HfTi$_3$O$_8$ (Pmmm) ([010] axis strained uniaxially by -0.8%) was studied in PBEsol, where its cell volume per atom equals 10.9 Å³ per atom.
Zn$_4$SSe$_2$Te (P3m1) ((0001) in-plane biaxial strain of +0.8%) was studied in GW (G0W0@PBE), where its computed VBM–CBM gap equals 1.23 eV.
Within PET-OMAD-S (machine-learned potential), IrPt$_4$Al$_7$ (P2/m) is found to have a cell volume per atom of 16.9 Å³ per atom.
CdZnSe$_2$ (Pmc2$_1$) was studied in Stillinger-Weber (force field), where its compression modulus equals 59 GPa.
Sn2CGe (R3m) was studied in PET-MAD-S 1.6 (machine-learned potential), where its compression modulus equals 71 GPa.
Within PBEsol, Ga$_2$AlAs$_3$ (I-4m2) is found to have a cell volume per atom of 22.8 Å³ per atom.
Within PBEsol, Zn2Sn3O8 (P63mc) (-3% biaxial strain in the (0001) plane) (remark: doubtful) is found to have a directionally averaged hole effective mass (harmonic mean) of 3.324 m0.
Within PBE+U, CuCrV$_2$O$_6$ (C2) is found to have a unit cell dimension a of 9.865 Å, a lattice parameter b of 5.010 Å, a c of 8.881 Å and a lattice angle β of the conventional cell of 108.7 °.
CrSi$_2$ (chromium disilicide) (P6$_4$22) ((0001) in-plane biaxial strain of -2.25%) was studied in PBEsol, where its cell volume per atom equals 11.2 Å³ per atom. In experiments on unstrained CrSi2 (P6422), the volume is 12.02 Å³/atom (diffraction).
Within PET-MAD-S 1.6 (machine-learned potential), NaCd$_3$ (Pm-3m) is found to have a cell volume per atom of 22.7 Å³ per atom.
ScRh$_3$Co$_3$P$_4$ (Pm) ([010] axis strained uniaxially by -1.2%) was studied in PBEsol, where its unit cell dimension a equals 6.680 Å, its lattice parameter b equals 3.507 Å, its c equals 6.680 Å, its crystallographic density D$_x$ equals 7.992 g/cm^3, its average nearest-neighbor distance ⟨d$_{NN}$⟩ equals 2.273 Å and its smallest first-neighbour distance of cobalt equals 2.173 Å.
Ce2HfO6 (I4/mmm) was studied in PBE, where its computed VBM–CBM gap equals 2.06 eV.